DFT results

Crystal; Symmetry; Case; Functional; Remark; Ionization energy [eV]; measured
SnI2O6F2; -; point defect P_O (site 1 of 3) in a sheet, 1 in 18; r2SCAN+rVV10; doubtful; 6.67; -
ZrGe2O6; -; (10-11) thin film, about 12 Å thick (on the ordered crystal's own axes); DFT-LDA; -; 7.37; -
zircon-type thulium vanadate(110) surface; -; 7.5 Å film; r²SCAN; doubtful: the cell isn't fully relaxed; 7.20; -
Sn3P4(11-20) surface; R-3m, No. 166; 10.2 Å film; HISS; -; 4.88; -
TiHf2Se6; P-31m, No. 162; free-standing 2D crystal, 4 layers; r2SCAN+D3(BJ); -; 5.69; -
BiPtSe(001) surface; P213, No. 198; 6.4 Å film; MS-PBEl; -; 4.49; -
yttrium disulfide(001) surface; P21/c, No. 14; 15.4 Å film; DFT-LDA; -; 5.41; -
SnCd2GeAs4(100) surface; I-42m, No. 121; 11.8 Å film; DFT-LDA; -; 5.03; -
PbKF2Br(100) surface; Cmcm, No. 63; 5.9 Å film; HSE; -; 7.25; -
orthorhombic CsO4I; Pnma; (001) surface, 7.2 Å film; WC; -; 6.98; -
CuGa2AsSe2; Cmc21; (010) surface, 10.3 Å film; vdW-DF; -; 4.94; -
LaVO3; -; (100) film, about 8 Å thick; r²SCAN; not the ground state; 3.57; -
YHBrI; -; neutral H vacancy in a sheet, 36-atom cell; HISS; doubtful; 4.46; -
Hg2SeTe; I-42d; (110) surface, 4.5 Å film; r²SCAN; -; 5.38; -
ilmenite NiTiO3; R-3; (11-20) surface, 7.5 Å film; LDA+U; not the ground state; 6.79; -
iridium trifluoride(11-20) surface; R-3c, No. 167; 7.4 Å film; r2SCAN+SOC; -; 6.66; -
alpha-Bi2Rh(010) surface; -; 6.8 Å film; r²SCAN; -; 4.19; -
potassium hexafluoronickelate(110) surface; Fm-3m, No. 225; 11.4 Å film; r2SCAN+rVV10; -; 8.57; -
MgS2(11-20) surface; R-3m, No. 166; 3.9 Å film; r2SCAN+D4; -; 5.91; -
SnMgAt4; C2/m, No. 12; free-standing 2D crystal, 1 layer; r2SCAN+D3(BJ); -; 5.39; -
GaAl3P3As; P3m1; (11-20) surface, 9.7 Å film; HSE; -; 6.05; -
manganese(II) hexafluorotitanate(001) surface; Fm-3m, No. 225; 7.9 Å film; PBEsol+SOC; -; 6.83; -
InGa3N2As2; R3m; (11-20) surface, 9.1 Å film; r²SCAN; -; 4.79; -
Bi2CaO4(001) surface; C2/m, No. 12; 18.3 Å film; GGA-PBEsol; -; 5.63; -
K2CsAsO4(100) surface; I-42m, No. 121; 9.6 Å film; r²SCAN; -; 5.52; -
lead hafnate(010) surface; P21/m, No. 11; 6.9 Å film; LAK; -; 5.74; -
CoMnO4; C2/m, No. 12; free-standing 2D crystal, 1 layer; HISS; doubtful: this k-mesh is coarse for a metal; 10.31; -
Cd5Se4Te(100) surface; I-4, No. 82; 19.5 Å film; r²SCAN; -; 5.75; -
CrSrBaO4(010) surface; P21/m, No. 11; 14.4 Å film; HSE; -; 4.88; -
lutetium niobate(110) surface; C2/m, No. 12; 11.3 Å film; HSE; -; 7.60; -
rutile stannic oxide(101) surface; -; 10.7 Å film; TASK; -; 7.38; SnO2 (rutile, P42/mnm): ionisation energy = 8.5 eV
CuKS(001) surface; Pnma, No. 62; 12.4 Å film; r²SCAN; -; 3.85; -